compound & symmetry & case & functional & remark & ω$_{max}$(Γ) [cm⁻¹] & expt. \\
\hline
Sr2PbSnO6 & P21/c & at 4 GPa & r2SCAN & without LO-TO splitting & 704 & - \\
trigonal VWS₃Se & P3m1 & - & r2SCAN+D3(BJ) & without LO-TO splitting & 441 & - \\
Au$_{5}$SiP & P4/mmm, #123 & - & PBEsol & without LO-TO splitting & 219 & - \\
Li$_{5}$NCl$_{2}$ & R$\bar{3}$m, #166 & - & PBEsol & without LO-TO splitting & 658 & - \\
ZnTiF6 & Fm-3m & - & SevenNet-0+D3(BJ) (machine-learned potential) & without LO-TO splitting & 639 & - \\
Ca2CdTeO6 & R3 & - & r2SCAN & without LO-TO splitting & 707 & - \\
Ru5Ge & P2/m & +1% uniaxial strain along [010] & PBEsol & doubtful: it relaxed to a cell whose proportions differ from the given one's by over 8%; without LO-TO splitting & 246 & - \\
AgIn$_{3}$As$_{2}$S$_{2}$ & P$\bar{4}$m2, #115 & external pressure of 4.5 GPa & r2SCAN & without LO-TO splitting & 311 & - \\
AgTl$_{3}$P$_{2}$Se$_{2}$ & P$\bar{4}$m2, #115 & - & r2SCAN & without LO-TO splitting & 282 & - \\
iodine monochloride (ICl) & P2$_{1}$/c, #14 & - & BEEF-vdW & doubtful: it relaxed to a cell whose proportions differ from the given one's by over 8%; without LO-TO splitting & 309 & - \\
ScN & P-6m2 & - & vdW-DF2 & without LO-TO splitting & 302 & ScN (Fm-3m): highest zone-centre phonon 340.7 cm⁻¹ (film, spectroscopic ellipsometry) \\
NbRhIr$_{2}$ & P4/mmm, #123 & - & SevenNet-l3i5 (machine-learned potential) & without LO-TO splitting & 192 & - \\
Ba$_{2}$MgV$_{2}$O$_{8}$ & R$\bar{3}$m, #166 & - & PBEsol & without LO-TO splitting & 988 & - \\
BaIrRhO$_{6}$ & P312, #149 & - & HISS & without LO-TO splitting & 764 & - \\
MgTi2Rh & P4mm & at 6 GPa & HSE06 & without LO-TO splitting & 344 & - \\
epsilon1-copper germanide & - & under biaxial strain of -0.75% in the (001) plane & r2SCAN & without LO-TO splitting & 248 & - \\